{"compound": "Ba2GaSnP", "space_group": "P-1, no. 2", "system": "neutral H at an interstitial site, 30-atom simulation cell, with respect to the elemental phases", "method": "DFT (PBEsol)", "ΔEf [eV]": 0.1}
{"compound": "Sc2S3", "space_group": "Fddd", "system": "V substituting for Sc (site 1 of 2), 1 in 16", "method": "hybrid DFT (HSE06)", "calculated widest gap in the density of states around EF [eV]": 1.808, "calculated HOMO-LUMO energy gap ΔEHL [eV]": 1.808, "total spin magnetic moment of the cell [μ_B]": 2, "highest spin magnetic moment among all atomic sites [μ_B]": 1.846, "experiment": "undoped Sc2S3 (Fddd): band gap = 2.53 eV (powder, diffuse reflection spectroscopy)"}
{"compound": "SnF3", "space_group": "Fm-3m, no. 225", "system": "Si incorporated on the Sn sublattice (site 2 of 2), 1 of 8 replaced", "method": "DFT (PBEsol)", "remark": "doubtful: the cell's symmetry or starting geometry may have kept it from a lower structure", "substitution energy [eV]": 1.1}
{"compound": "TlAlMo2O8 (thallium aluminum molybdate)", "space_group": "P-3m1, no. 164", "method": "HISS", "calculated smallest direct gap [eV]": 5.786}
{"compound": "epsilon-nickel nitride", "system": "(11-20) slab, 11.4 Å thick film", "method": "r²SCAN+rVV10", "E_vac − EF [eV]": 4.6}
{"compound": "W4NiIr5Co6", "space_group": "Pmm2, no. 25", "system": "middle impurity pair", "method": "hybrid DFT (HSE06)", "average DOS within approximately ±0.4 eV of the Fermi level [states/eV per atom]": 0.357, "spin polarisation of the electronic states near the Fermi level [%]": 28.67, "highest spin magnetic moment among all atomic sites [μ_B]": 1.896}
{"compound": "stannite Cu2ZnSiTe4", "space_group": "I-42m", "system": "Pb substituting for Si, 1 in 5", "method": "vdW-DF3-opt2", "remark": "doubtful: it includes the strain energy of another functional's geometry", "substitution energy [eV]": 0.2}
{"compound": "ramsdellite titanium dioxide", "system": "Na incorporated on the Ti sublattice, 1 of 8 replaced", "method": "DFT (r2SCAN)", "total spin magnetic moment of the cell [μ_B]": 3, "highest spin magnetic moment among all atomic sites [μ_B]": 0.963}
{"compound": "AgBr3", "space_group": "R-3m, no. 166", "system": "(11-20) slab, 4.2 Å thick film", "method": "SCAN", "E_vac − E_CBM [eV]": 5.2}
{"compound": "BaMnGa3", "space_group": "P4/mmm, no. 123", "system": "Zn incorporated on the Ga sublattice, 1 of 18 replaced", "method": "DFT (PBEsol)", "remark": "doubtful", "substitution energy [eV]": 0.8}
{"compound": "hcp iron", "system": "substitutional Ir atom, 1 of 36 replaced", "method": "optPBE-vdW", "remark": "doubtful: the cells may be in different spin or electronic states, so their differences needn't come from the stated change", "total spin magnetic moment of the cell [μ_B]": 0.021}
{"compound": "BaSc2Te4", "space_group": "Cmcm", "system": "Zr substituting for Sc, 1 in 8", "method": "DFT (PBEsol)", "remark": "doubtful: it relaxed to a cell whose proportions differ from the given one's by over 8%", "substitution energy [eV]": 1.0}
{"compound": "MoRu3Al2", "space_group": "P4/mmm, no. 123", "system": "(110) slab, 8.4 Å thick film", "method": "HSEsol", "average DOS within approximately ±0.2 eV of the Fermi level [states/eV per atom]": 0.375}
{"compound": "FeIr4Co3", "space_group": "I4/mmm", "system": "neutral Ir-on-Co antisite (next to 4 Fe and 8 Ir), 32-atom cell", "method": "DFT (PBEsol)", "average DOS within approximately ±0.4 eV of the Fermi level [states/eV per atom]": 1.286, "spin polarisation of the electronic states near the Fermi level [%]": 1.29, "total spin magnetic moment of the cell [μ_B]": 15.01, "highest spin magnetic moment among all atomic sites [μ_B]": 1.933}
{"compound": "CrRuIr6", "space_group": "P4/mmm, no. 123", "system": "Co incorporated on the Ir sublattice (site 1 of 2), 1 of 24 replaced", "method": "DFT (r2SCAN)", "substitution energy [eV]": 0.5}
{"compound": "ordered V8Al0.5In0.5", "space_group": "C2/m, no. 12", "method": "DFT (r2SCAN)", "calculated density [g/cm³]": 6.345, "mean NN distance [angstrom]": 2.520, "lattice parameter a [angstrom]": 9.539, "unit cell dimension b [angstrom]": 9.065, "unit-cell parameter c [angstrom]": 6.111, "conventional-cell β [deg]": 108.6}
{"compound": "Hf2GaN", "space_group": "R-3m", "system": "(11-20) surface, 9.5 Å film", "method": "DFT (r2SCAN)", "surface energy γ [J/m2]": 2.0}
{"compound": "Rh2CuAl8", "space_group": "C2/m", "system": "(010) surface, 6.8 Å film", "method": "DFT (r2SCAN)", "surface energy γ [J/m2]": 1.2}
{"compound": "Ta2NbN3", "space_group": "Amm2", "system": "O substituting for N (next to 6 Ta), 16.7% O", "method": "MS2", "average DOS within approximately ±0.4 eV of the Fermi level [states/eV per atom]": 0.289}
{"compound": "Ni2InTe", "space_group": "Pbcm", "system": "(100) surface, 7.9 Å film", "method": "DFT (r2SCAN)", "mean NN distance [angstrom]": 2.526, "height difference between the highest and lowest nuclei in the film [angstrom]": 6.048, "shortest interatomic distance [angstrom]": 2.466}
{"compound": "Ir5CoAl4", "space_group": "P4/mmm, no. 123", "method": "DFT (r2SCAN)", "average DOS within approximately ±0.2 eV of the Fermi level [states/eV per atom]": 0.276, "spin polarisation of the electronic states near the Fermi level [%]": -40.79, "highest spin magnetic moment among all atomic sites [μ_B]": 2.213}
{"compound": "PdPtNi3", "space_group": "Pm, no. 6", "method": "MS1", "remark": "doubtful: it includes the strain energy of another functional's geometry", "energy of mixing ΔE_mix (reference states: Pt2Ni3 and Pd2Ni3, both in space group Pm) [meV per atom]": 3.026}
{"compound": "ordered In0.25Ga0.75P0.75Sb0.25", "space_group": "P3m1, no. 156", "system": "Mg incorporated on the Ga sublattice (next to 1 P and 3 Sb), 1 of 12 replaced", "method": "DFT-LDA", "remark": "doubtful", "total spin magnetic moment of the cell [μ_B]": 0.191, "highest spin magnetic moment among all atomic sites [μ_B]": 0.021}
{"compound": "YTaN2O", "space_group": "Pmc21", "system": "(010) surface, 10.9 Å film", "method": "hybrid DFT (HSE06)", "E_vac − E_CBM [eV]": 2.6}
{"compound": "In3Ga2As2Sb3", "space_group": "C2", "system": "Se substituting for As (next to 4 In), 1 in 6", "method": "DFT (r2SCAN)", "substitution energy [eV]": 0.0}
{"compound": "VNi2Zn", "space_group": "P4/mmm", "method": "r²SCAN+rVV10", "average DOS within approximately ±0.2 eV of the Fermi level [states/eV per atom]": 0.608, "mean Fermi speed [10⁵ m/s]": 3.996}
{"compound": "W3SnS4Se4", "space_group": "Pm, no. 6", "system": "neutral Sn-on-W antisite defect (next to 1 S and 5 Se), periodic cell with 24 atoms", "method": "DFT-LDA", "average DOS within approximately ±0.4 eV of the Fermi level [states/eV per atom]": 0.417}
{"compound": "Ba4Cu8TeSe7", "space_group": "Pm", "method": "MACE-MPA-0 (machine-learned potential)", "polycrystalline transverse sound velocity [km/s]": 1.888, "Debye temperature ΘD from the average sound velocity [K]": 221.0}
{"compound": "LaAlWO6", "space_group": "P312", "method": "HISS+SOC", "calculated band gap Eg [eV]": 5.3}
{"compound": "SrSc4Zn5", "space_group": "P4/mmm", "system": "(110) surface, 7.2 Å film", "method": "DFT (r2SCAN)", "mean NN distance [angstrom]": 2.870, "height difference between the highest and lowest nuclei in the film [angstrom]": 6.286, "shortest interatomic distance [angstrom]": 2.776}
{"compound": "Rh3Pt5", "space_group": "I4/mmm, no. 139", "system": "neutral missing Pt atom (next to 6 Pt and 6 Rh), periodic cell with 32 atoms", "method": "DFT (r2SCAN)", "average DOS within approximately ±0.4 eV of the Fermi level [states/eV per atom]": 1.474}
{"compound": "Pd4Al", "space_group": "P213, no. 198", "system": "(001) slab, 6.6 Å thick film", "method": "DFT (r2SCAN)", "average DOS within approximately ±0.2 eV of the Fermi level [states/eV per atom]": 0.560}